Calculated properties

crystal; symmetry; functional; result; experiment
double perovskite MoNiBa2O6; Fm-3m, #225; r2SCAN+U; energy to create one oxygen vacancy on a crystal facet 2.79 eV; -
Y4BSe3; R-3m, #166; r²SCAN; "D_calc 5.44 g cm⁻³; E_compound − E_competing phases 121 meV atom⁻¹; electronic DOS g(EF) 0.51 per eV per atom"; -
Tl4ZrS4; P-1; r2SCAN+rVV10; "elongation of the Wulff shape 1.338; ECS flatness 1.07; proportion of the equilibrium particle surface occupied by the dominant facet type 27 %; area-averaged γ of the equilibrium crystal shape (ECS) 0.35 J/m2; formation energy ΔEf for a 5 nm crystallite -0.872 eV atom⁻¹; Wulff crystal sphericity 0.90"; -
AlTa2C MAX phase(10-10); P6_3/mmc, #194; r²SCAN; work function Φ 4.02 eV; -
zinc-blende BN; -; HSE; "calculated Eg (direct) 10.65 eV; D_calc 3.54 g cm⁻³; E_compound − E_competing phases 41 meV atom⁻¹"; "density = 3.48 g/cm³ (cubic, zincblende, theoretical density); BN (hexagonal (h-BN), P63/mmc): smallest direct gap = 6.45 eV (film, doped, 300 K, photocurrent excitation spectroscopy)"
MoSi2-type Zr2Pd; I4/mmm; r²SCAN; compression modulus 130 GPa; -
ZnNd3N; Pm-3m, #221; r²SCAN; "modulus of rigidity 49 GPa; elastic modulus (E) 120 GPa"; -
Ta32MgCa7O88; P312, #149; r²SCAN; cell volume per atom 12.8 Å³ per atom; -